Simulation summary

When a freestanding sheet of PbSnBr₄ is calculated with HSE06@PBE, the ionization potential is 7.08 eV. When β-tantalum (P4₂/mnm, tetragonal) is calculated with DFT-PBE, the volume is 18.7 Å^3/atom. In the lab, Ta (P-421m) shows a volume of 18.44 Å³/atom (295 K, diffraction).